At the DFT (r2SCAN) level, orthorhombic Y3Ni6Pb5 (#71) (remark: the magnetic order is undecided) shows a maximum magnetic moment on an individual atom of 0.31 μ_B, a magnetization of 0.00 T, an absolute DOS spin polarization at E_F of 0.00 % and a lowest energy among non-FM spin configurations, referenced to FM of -3 meV per magnetic atom.
According to r2SCAN+rVV10, the (105) surface of RaY2O2 (I4/mmm) (remark: perhaps lowered by a distortion) has a specific surface energy of 0.7 J/m2.
At the DFT (r2SCAN) level, tetragonal Fe4CoSi(001) (#123) shows a specific surface energy of 2.3 J/m2.
According to r2SCAN+U, the (211) surface of MgFeCrO4 (Imma) (remark: may be polar) has a specific surface energy of 1.7 J/m2.
At the the study of doping limits (r2SCAN, against HSE06's band edges) level, tetragonal Cu2ZnSiTe4 (#121) shows an n-type doping limit below the CBM of 0.66 eV and a p-type Fermi level limit above E_v of -0.10 eV.
According to DFT (r2SCAN), the (001) surface of CuAg (P4/nmm) (remark: on (001), next to Ag) has a ΔE‡_diss(H2O*, r²SCAN) of 1.33 eV, a kinetic barrier to dissociative adsorption of H2O gas with the r2SCAN meta-GGA of 1.07 eV, a r2SCAN dissociative adsorption energy of H2O (adjacent fragments) of 0.54 eV and a H2O dissociation TS energy (r2SCAN) of 1.069 eV.
At the DFT (r2SCAN) level, hexagonal Nb2Co3Ge(10-12) (#194) shows an E_vac − E_F of 3.9 eV.
At the DFT (r2SCAN) level, the neutral point defect V_Co in monoclinic Hf2Co3Ni4 (#12) shows a change in net magnetic moment per vacancy of 0.87 μ_B.
At the an optimally tuned hybrid with spin-orbit coupling level, monoclinic Cs3ReN3 (#14) shows a computed energy gap of 2.7 eV.
According to DFT (r2SCAN), alpha-thorium dicarbide (#15) has a density of 9.05 g/cm³, a formation energy with respect to competing phases of -77 meV atom⁻¹, an E_coh per atom of 7.45 eV/atom and a DOS at the Fermi level of 0.34 per eV per atom. Measurements on it find a density of 8.96 g/cm³ (monoclinic) and a cohesive energy of 7.35 eV per atom (monoclinic, atomization energy from thermochemical data at 298 K).
According to r2SCAN+rVV10, orthorhombic ScRhSi(112) (#62) has an E_vac − E_F of 4.1 eV.
According to DFT (r2SCAN), the neutral point defect V_O in trigonal NiAs2O6 (#162) has a change in net magnetic moment per vacancy of 0.00 μ_B.
At the r2SCAN+rVV10 level, monoclinic Sc3Hf4N8 (#12) shows a net magnetic moment μ of 0.0 μ_B/atom.
According to hybrid DFT (HSE06), rhombohedral Li7TaO6 (#146) has a computed direct gap E_g^dir of 6.35 eV.
According to DFT (r2SCAN), HfTaBe4 (P6/mmm) has a V/N of 12 Å³/atom.
At the DFT (r2SCAN) level, neodymium hafnium oxide pyrochlore shows a ΔE_f of -3.8 eV/atom.
At the DD-RSH-CAM with spin-orbit coupling level, trigonal Mg4CdSe5 (#156) shows a computed DD-RSH-CAM E_g(min. direct) − E_g(fundamental) of 0.00 eV.
According to r2SCAN+rVV10, monoclinic Al2Si2O7 (#15) has a V/N of 10 Å³/atom.
According to r2SCAN+U, double perovskite Ca2FeSbO6(11-3) has a specific surface energy of 1.4 J/m2.
At the DFT (r2SCAN) level, cubic Fe3Ir (#225) shows a shear modulus of elasticity of 95 GPa and a Young's modulus of 249 GPa.
According to DFT (r2SCAN), CePdAl (P-62m) has a density of 7.18 g/cm³, a formation energy with respect to competing phases of 5 meV atom⁻¹, an E_coh per atom of 4.69 eV/atom and a DOS at the Fermi level of 1.30 per eV per atom.
At the r2SCAN+rVV10 level, rock-salt YSe (Fm-3m) shows a density of 5.90 g/cm³, an E_coh per atom of 5.56 eV/atom and a DOS at the Fermi level of 0.49 per eV per atom.
According to r2SCAN+rVV10, Zn2TeO5 (C2/c) has a ΔE_f of -1.4 eV/atom.
According to r2SCAN+rVV10, RbKZnI4 (P21/m) has a computed energy gap of 3.6 eV.
At the r2SCAN+rVV10 level, B2 RuGa (Pm-3m) shows a V/N of 13 Å³/atom. Experiment gives it a volume of 13.64 Å³/atom (diffraction).
According to DFT (r2SCAN), hexagonal CaPd5(30-31) (#191) has an E_vac − E_F of 4.3 eV.
According to DFT (r2SCAN), orthorhombic TiWN2 (#62) has a computed energy gap of 0.0 eV.
At the DFT (r2SCAN) level, monoclinic HgCd2S3 (#9) shows a density of 5.64 g/cm³, a formation energy with respect to competing phases of 15 meV atom⁻¹ and an E_coh per atom of 2.52 eV/atom.
According to r2SCAN+rVV10, α-dysprosium sesquisulfide has a V/N of 21 Å³/atom. In experiments on Dy2S3 (Pnma), the volume is 21.40 Å³/atom (diffraction).
At the r2SCAN+rVV10 level, tetragonal InBi2Te(310) (#123) shows a specific surface energy of 0.4 J/m2.
According to DFT (r2SCAN), orthorhombic V20PtSi4C7(100) (#35) has a specific surface energy of 2.7 J/m2.
According to DFT (r2SCAN), tetragonal Ni4AuAl3(112) (#123) (no spin) has a specific surface energy of 1.7 J/m2.